Computed values

At the MACE-MPA-0 (machine-learned potential) level, Cd2HgTe3 (space group P3m1) shows a V/N of 36.9 Å^3/atom.
According to PET-OMat-S+D3(BJ) (machine-learned potential), F6 K2 Mg1 Mn1 (space group No. 12) (remark: without LO-TO splitting) has a maximum zone-center phonon frequency (no LO-TO splitting) of 461 cm⁻¹.
At the SevenNet-l3i5+D3(BJ) (machine-learned potential) level, europium dihydride (EuH2) (space group No. 62) (-0.75% biaxial strain parallel to (001)) shows a V/N of 12.8 Å^3/atom. Experimentally, unstrained EuH2 (Pnma) has a volume of 14.20 Å³/atom (diffraction).
According to PBEsol, ordered Ga0.5Al0.5Bi (space group No. 115) (lattice fixed to that of GaAlSb2) has an average nearest-neighbor distance of 2.658 Å and an avg. NN distance at the Bi site (4 neighbors) of 2.660 Å.
According to r²SCAN, C1 Si1 Sn1 Ta1 (space group No. 25) (at a pressure of 2.5 GPa) has a longest Ta–X distance (X = first-shell neighbor) of 3.076 Å and a change in cell volume of -1.884 %.
According to GFN1-xTB (tight binding), gallium monoarsenide (GaAs) (+3% axial strain in the [110] direction) has a V/N of 24.4 Å^3/atom. When unstrained GaAs (F-43m) is measured, the volume is 22.59 Å³/atom (diffraction).
At the PBE level, ordered In0.25Ga0.5Al0.25As (space group No. 160) shows a V/N of 25.2 Å^3/atom.
According to PBEsol, Cd3 Se2 Te1 (space group No. 36) (-3.6% axial strain in the [100] direction) has an energy difference ΔE with respect to the unstrained lattice of 5.259 meV/atom and a uniaxial tensile stress (negative in compression) of -1.559 GPa.
According to r²SCAN, CdPbSSe (space group R3m) (+0.8% biaxial strain in the (0001) plane) has a calculated energy gap of 0.88 eV.
According to PBEsol+D3(BJ), trigonal elemental selenium has a direction-averaged hole mass m_h (harmonic mean) of 0.204 m_e. Experiment gives Se (P3221) a hole mass of 1.4 m_e (trigonal, density-of-states).
At the MACE-MPA-0 (machine-learned potential) level, Ge1 In2 O7 Si1 (space group No. 8) (sheared by +2.25% between the [001] and [010] axes) shows an energy difference ΔE with respect to the unstrained lattice of 1.418 meV/atom and a τ_shear of 1.558 GPa.
At the PBE level, ordered Mg0.8Zn0.2O (space group No. 139) shows a direction-averaged hole mass m_h (harmonic mean) of 0.859 m_e.
At the PET-MAD-S 1.6 (machine-learned potential) level, KNaH2Te2 (space group Pm) (+2.4% uniaxial strain along [010]) shows a V/N of 27.6 Å^3/atom.
At the SevenNet-0 (machine-learned potential) level, ordered Ge0.5Si0.5O2 (space group No. 82) shows a V/N of 16.1 Å^3/atom.
According to PBE+D3(BJ), ordered AgInSe0.5Te1.5 (space group No. 6) (Pm-type order, 50% pairs of dissimilar atoms) has a calculated energy gap of 0.00 eV.
At the PBEsol level, WCr2Si6 (space group C222) (+1% biaxial strain in the (001) plane) (remark: doubtful: the gap is so narrow that the bands may be crossed or inverted) shows a calculated smallest valence-to-conduction band gap at the same k-point of 0.358 eV.
At the PBE+U level, Hg3Co3B4O12 (space group R3) shows a formation enthalpy of -1.79 eV/atom.
At the rev-vdW-DF2 level, Re1 Se2 Te2 W1 (space group No. 156) shows a volumetric mass density of 9.571 g cm⁻³, an average nearest-neighbor distance of 2.603 Å, a cell parameter a of 3.414 Å, a c lattice constant of 13.46 Å and an avg. NN distance at the Re site (6 neighbors) of 2.628 Å.
At the r2SCAN+D3(BJ) level, vacancy-ordered double perovskite cesium chlorostannate shows an electron band mass of 0.57 m_e.
According to PBEsol, manganese monotelluride (MnTe) (space group No. 194) (sheared by +4.5% between the [11-20] and [0001] axes) has a net magnetization of 0.00 Bohr magnetons per atom.
At the LAK level, TaAl5C4Si2 (space group P-3m1) (remark: doubtful: it includes the strain energy of another functional's geometry) shows a formation enthalpy of 0.05 eV/atom.
At the PBE level, NaCl-type vanadium monohydride shows an electronic density of states near the Fermi level (within about 0.2 eV) of 0.811 states/eV per atom and a ⟨v_F⟩ of 2.945 10⁵ m/s.
At the PBE level, a sheet of CoCl2 (+1.5% uniaxial strain along a shortest lattice vector) (remark: without LO-TO splitting) shows a maximum zone-center phonon frequency (no LO-TO splitting) of 243 cm⁻¹.
At the MACE-MPA-0 (machine-learned potential) level, Hf2Zr3C5 (space group R-3m) shows an isotropic shear modulus μ (Hill approximation) of 192.5 GPa, a modulus of elasticity (Hill average) of 468.9 GPa, a C11 of 531.2 GPa, a C12 of 147.9 GPa, a C13 of 150.9 GPa and a C33 of 529.3 GPa.
According to HSE06@PBE, chalcopyrite magnesium silicon diphosphide (+0.8% axial strain in the [001] direction) has a calculated energy gap of 1.98 eV. When unstrained MgSiP2 (chalcopyrite, I-42d) is measured, the band gap is 2.03 eV.
According to PBE, potassium aurate(III) (KAuO2) (space group No. 63) (-2% axial strain in the [001] direction) has a calculated smallest valence-to-conduction band gap at the same k-point of 1.965 eV.
According to LDA, O8 Pb1 Si2 W1 (space group No. 47) (at a pressure of 7.5 GPa) has an electronic density of states near the Fermi level (within about 0.4 eV) of 0.308 states/eV per atom.
At the PBE level, Pt1 Rh1 (space group No. 166) (sheared by +2.4% between the [1-100] and [11-20] axes) shows a lowest optical phonon frequency at Γ (imaginary shown as negative) of 115.3 cm⁻¹.
At the r²SCAN level, B2 Os2 Th1 (space group No. 70) (+0.5% biaxial strain parallel to (010)) shows an electronic density of states near the Fermi level (within about 0.2 eV) of 0.280 states/eV per atom, an energy difference ΔE with respect to the unstrained lattice of 0.903 meV/atom and an average in-plane stress (tensile positive) of 1.915 GPa.
According to PBEsol, Ge2 Ir1 Ti1 (space group No. 31) (lattice fixed to that of TiNiGe2) has an electronic density of states near the Fermi level (within about 0.2 eV) of 0.510 states/eV per atom.
According to HSE06@PBE, a nanosheet of S4 Sn1 Zr1 (+1% in-plane biaxial strain) has a VBM depth below vacuum of 7.28 eV.
At the r²SCAN level, ordered Zr0.25Ti0.75Si0.5Ge0.5 (space group No. 6) (at a pressure of 16 GPa) shows a V/N of 14.7 Å^3/atom.